Calculated properties

1. Mg<sub>2</sub>Cd<sub>2</sub>InAsSe<sub>4</sub> [R3m, #160]: r2SCAN meta-GGA modulus of rigidity (G) 19 GPa, Young's modulus (Y) 50 GPa
2. Ac4AsS3 [I4/mmm]: r2SCAN, from the optical spectrum intraband plasma frequency 5.03 eV
3. KGaSe<sub>2</sub> [C2/c, #15]: revTPSS volumetric mass density 3.82 g/cm^3
4. Mg<sub>2</sub>SiTe<sub>4</sub> [I-4, #82]: r2SCAN meta-GGA volumetric mass density 4.23 g/cm^3, signed distance to the hull of all other phases (positive above) 46 meV atom⁻¹, crystal binding energy relative to isolated atoms 3.06 eV/atom
5. ThOs4As10P2 [C2/m], temperature: 300: Boltzmann equation in r2SCAN average κ<sub>L</sub> at 300 K (BTE, r2SCAN) 5.79 W/mK, r2SCAN BTE phonon thermal conductivity κ<sub>ph</sub> in the direction of poorest heat conduction at 300 K 5.28 W/mK, lattice thermal conductivity anisotropy ratio κ<sub>max</sub>/κ<sub>min</sub> at 300 K (BTE, r2SCAN) 1.24, mean phonon Γ/ω at 300 K (r2SCAN BTE) 0.70 %, fraction of the phonon thermal conductivity carried by interband tunneling at 300 K (r2SCAN BTE) 2.28 %
6. ordered K<sub>7</sub>Mg<sub>6.5</sub>Zn<sub>0.5</sub>H<sub>8</sub>F<sub>13</sub> [P-42m, #111], carriers: holes: HSE06 hybrid DFT minimum effective mass of holes over all directions at the HSE06 level 0.54 m_0, assured DOS mass m<sub>d</sub>* for holes from HSE06 0.88 m_0, valence band complexity factor N<sub>v</sub>*K* from HSE06 1.1, assured N<sub>v</sub>*K* for holes (HSE06) 1.1, minimum vertical separation between the two highest valence bands near the VBM (HSE06) 2.06 eV
7. wurtzite AlSb, temperature: 300: HSE06 hybrid DFT HSE06 lattice thermal conductivity κ<sub>lat</sub> in the c direction at 300 K from the phonon Boltzmann equation 47.25 W/mK; vs lab value: AlSb (sphalerite, F-43m): thermal conductivity = 60 W/(m K) (300 K)
8. LiAl<sub>3</sub>N<sub>2</sub>O<sub>2</sub>F<sub>12</sub> [R-3m, #166]: r2SCAN+rVV10 E<sub>f</sub> -2.82 eV/atom
9. MgSc<sub>3</sub>N<sub>4</sub> [Pm-3m, #221]: DFT (PBEsol) magnetic moment per atom 0.00 Bohr magnetons per atom
10. Po2Te [C2/m]: r2SCAN meta-GGA modulus of rigidity (G) 15 GPa, Young's modulus (Y) 39 GPa
11. Cd<sub>2</sub>ZnBeS<sub>4</sub> [I-4, #82]: G₀W₀@r2SCAN (with r2SCAN's spin-orbit coupling added) calculated direct QP gap (G₀W₀+SOC) 3.47 eV, calculated G₀W₀+SOC gap difference E<sub>g</sub>(direct) − E<sub>g</sub>(fundamental) 0.00 eV
12. BaBi<sub>3</sub>O<sub>4</sub>SeI(010) surface [Pmn2<sub>1</sub>, #31], another cut: r2SCAN meta-GGA E<sub>surf</sub> 0.38 J/m²
13. Ca<sub>4</sub>YO<sub>5</sub>(110) surface [I4/m, #87]: r2SCAN meta-GGA E<sub>surf</sub> 0.86 J/m²
14. Ti<sub>4</sub>SiC<sub>3</sub>(01-18) surface [R-3m, #166]: r2SCAN meta-GGA WF 3.84 eV
15. K<sub>4</sub>Pr<sub>2</sub>Se<sub>2</sub>S<sub>5</sub> [P2, #3]: r2SCAN meta-GGA (remark: 4f levels left out) calculated E<sub>gap</sub> 1.06 eV
16. LiSrGa2AlN4 [P42/m]: r2SCAN+rVV10 B<sub>0</sub> 134 GPa
17. BaPt<sub>2</sub>B<sub>2</sub>(103) surface [I4/mmm, #139]: DFT-LDA E<sub>surf</sub> 1.02 J/m²
18. SiN2 [P-6m2]: r2SCAN meta-GGA volume per atom 7.8 A^3/atom
19. MgIn<sub>4</sub>Se<sub>7</sub>(10-1) surface [P2<sub>1</sub>, #4]: r2SCAN meta-GGA E<sub>surf</sub> 0.42 J/m²
20. Li<sub>4</sub>PbTe<sub>3</sub> [R-3m, #166]: r2SCAN+rVV10 calculated E<sub>gap</sub> 2.15 eV
21. HgAl<sub>2</sub>SiSb<sub>4</sub> [I-42m, #121]: r2SCAN meta-GGA volume per atom 29.8 A^3/atom
22. Na<sub>2</sub>Ga<sub>2</sub>SiP<sub>4</sub> [P-42<sub>1</sub>m, #113]: r2SCAN meta-GGA B<sub>0</sub> 64 GPa
23. Pb<sub>4</sub>MgS<sub>5</sub> [R-3m, #166]: r2SCAN+rVV10 volumetric mass density 6.88 g/cm^3, signed distance to the hull of all other phases (positive above) 45 meV atom⁻¹, crystal binding energy relative to isolated atoms 3.79 eV/atom
24. thortveitite (Sc<sub>2</sub>Si<sub>2</sub>O<sub>7</sub>) [C2/m, #12]: first-order quasi-harmonic phonons in HSE06 (with r2SCAN's k-mesh correction) vibrationally corrected HSE06 volume V at T = 300 K 11.57 A^3/atom, absolute ratio of negative- to positive-Grüneisen mode contributions to thermal expansion at 300 K (HSE06) 24 %; vs lab value: volume = 11.47 Å³/atom (diffraction)
25. Tl<sub>2</sub>Pd<sub>2</sub>O<sub>5</sub>(100) surface [P4<sub>2</sub>/mmc, #131]: r2SCAN meta-GGA E<sub>surf</sub> 0.65 J/m²
26. AlTaO4 [I41md], temperature: 300: r2SCAN meta-GGA lattice contribution to the thermal conductivity at 300 K, maximized over direction (Boltzmann equation, r2SCAN functional) 11.04 W/mK, κ<sub>L</sub> (avg., isotopically pure, 300 K, r2SCAN-BTE) 10.90 W/mK, τ<sub>4ph</sub>⁻¹/τ<sub>tot</sub>⁻¹ for heat-carrying modes (r2SCAN-BTE, T = 300 K) 4.8 %, mean free path above which phonons carry half of the heat at 300 K (Boltzmann transport, r²SCAN) 38.8 nm, r2SCAN phonon thermal conductivity in the a direction at 300 K from Boltzmann transport theory 11.04 W/mK, b-axis lattice thermal conductivity at 300 K from the Boltzmann transport equation with r2SCAN 11.04 W/mK; vs lab value: AlTaO4 (C2/m): thermal conductivity = 3.9 W/(m K) (polycrystal, 94.5% dense, 298 K, laser flash with DSC heat capacity)
27. Fe<sub>4</sub>Pd<sub>3</sub>Pt [P4/mmm, #123]: r2SCAN meta-GGA max. atomic moment 3.28 μ_B, magnetization 1.49 T, modulus of the electron spin polarization P(E<sub>F</sub>) 60 %, energy change from FM to the most stable non-FM ordering 73 meV per magnetic atom
28. Zn<sub>3</sub>GaAl<sub>4</sub> [R-3m, #166]: r2SCAN meta-GGA current spin polarization (I<sub>maj</sub> − I<sub>min</sub>)/(I<sub>maj</sub> + I<sub>min</sub>) 0.00 %, smallest principal value of the plasma frequency tensor 10.31 eV, intraband plasma frequency maximised over crystal directions 11.00 eV, resistivity scaling figure of merit ρ<sub>0</sub> × λ 6.6 10⁻¹⁶ Ω m², ρλ along the best axis 6.3 10⁻¹⁶ Ω m², ρ<sub>0λ</sub> along the worst transport axis 6.8 10⁻¹⁶ Ω m²
29. AgSn2Sb3 [Cc]: r2SCAN+rVV10 volume per atom 33.6 A^3/atom
30. Y4SbTe3 [P-3m1]: r2SCAN meta-GGA B<sub>0</sub> 65 GPa
31. LiAuGe<sub>2</sub>Cl<sub>6</sub> [P1, #1]: r2SCAN meta-GGA highest zone-centre vibrational wavenumber excluding the longitudinal-optical (LO) shift 400 cm⁻¹, dS/dΩ of the strongest Raman line within 120–400 cm⁻¹ 186.9 10⁻⁹ per cm and steradian, area of the dominant Raman band in the 120–400 cm⁻¹ window normalised to the whole-spectrum area 13 %, combined scattering efficiency of all Raman peaks from 120 to 400 cm⁻¹ (longitudinal optical phonons omitted) 836.6 10⁻⁹ per cm and steradian
32. MgMnV(BO<sub>3</sub>)<sub>2</sub> [Pnn2, #34], temperature: 300: r2SCAN meta-GGA τ<sub>4ph</sub>⁻¹/τ<sub>tot</sub>⁻¹ for heat-carrying modes (r2SCAN-BTE, T = 300 K) 4.3 %, mean free path above which phonons carry half of the heat at 300 K (Boltzmann transport, r²SCAN) 50.5 nm